First-principles data

crystal; space group; case; functional; result; experiment
Fe8Co7Ni; P4/mmm; -; DFT (PBE); "density of states within about 0.4 eV of the Fermi energy 0.806 states/eV per atom; spin polarization around the Fermi energy -60.54 %; highest spin magnetic moment among all atomic sites 2.821 Bohr magnetons"; -
3C-GaP; -; -; PBE0; calculated VBM–CBM gap 3.09 eV; band gap = 2.26 eV (300 K)
RbLaZr2O6; Amm2; -; WC; calculated VBM–CBM gap 3.15 eV; -
Ag2TaNbO6; R-3; -; SevenNet-l3i5 (machine-learned potential); lowest zone-centre optic mode frequency (negative when imaginary) -126.6 cm⁻¹; -
RbLaMn4As4; C2/m; -; DFT (PBE); "lattice parameter a 13.64 Å; b 4.042 Å; cell length c 8.102 Å; density 5.771 g/cm³; average nearest-neighbor distance ⟨d_NN⟩ 2.646 Å; β angle of the conventional unit cell 106.6 degrees"; -
Ga2NAs; P3m1; biaxial ε_∥ = -2.4%, (0001) plane; hybrid DFT (HSE06); calculated VBM–CBM gap 0.00 eV; -
P; -; sheet, +0.8% uniaxial strain along a shortest lattice vector; DFT (PBEsol); ionisation energy 4.91 eV; -
wurtzite CdTe; P63mc; -; Stillinger-Weber (force field); "G_VRH 19.95 GPa; Young's modulus (Voigt–Reuss–Hill average) 51.79 GPa; elastic modulus C11 70.65 GPa; elastic modulus C12 30.41 GPa; elastic modulus C13 27.00 GPa; elastic modulus C33 74.09 GPa"; CdTe (F-43m): shear modulus = 14 GPa (polycrystal, 298 K), Young's modulus = 36.5 GPa